First-principles data

At the PET-OMat-S (machine-learned potential) level, the Hf-Zr-Co-Ni compound HfZrCoNi (Amm2) (+2% biaxial strain in the (001) plane) (remark: without LO-TO splitting) shows a highest phonon wavenumber at q = 0 (without LO–TO splitting) of 214 cm⁻¹.
At the PBEsol level, the Hf-W-Mn compound Hf2W3Mn (R-3m) (on the lattice of Hf2Cr3Mn) (remark: without LO-TO splitting) shows a highest phonon wavenumber at q = 0 (without LO–TO splitting) of 422 cm⁻¹.
At the r²SCAN level, magnesium cadmium beryllium telluride (MgCd2Be2Te5) (I-4m2) (remark: without LO-TO splitting) shows a highest phonon wavenumber at q = 0 (without LO–TO splitting) of 458 cm⁻¹.
According to optPBE-vdW, ceria (CeO2) (Fm-3m) (+1.5% biaxial strain in the (111) plane) (remark: without LO-TO splitting) has a highest phonon wavenumber at q = 0 (without LO–TO splitting) of 412 cm⁻¹. In experiments on unstrained CeO2 (fluorite, Fm-3m), the highest zone-centre phonon is 465 cm⁻¹.
At the r²SCAN level, PbLaSbO6 (P312) (-1% biaxial strain in the (11-20) plane) (remark: without LO-TO splitting) shows a highest phonon wavenumber at q = 0 (without LO–TO splitting) of 664 cm⁻¹.
At the r²SCAN level, titanium vanadium palladium silicide (TiVPd2Si4) (P4/mmm) (remark: without LO-TO splitting) shows a highest phonon wavenumber at q = 0 (without LO–TO splitting) of 348 cm⁻¹.
At the PBEsol level, the Lu-Mn-Co compound Lu2MnCo2 (Immm) (remark: without LO-TO splitting) shows a highest phonon wavenumber at q = 0 (without LO–TO splitting) of 241 cm⁻¹.
According to HSE06+D3(BJ), tantalum selenide (TaSe2) (R-3m) (+1% biaxial strain in the (0001) plane) (remark: without LO-TO splitting) has a highest phonon wavenumber at q = 0 (without LO–TO splitting) of 284 cm⁻¹.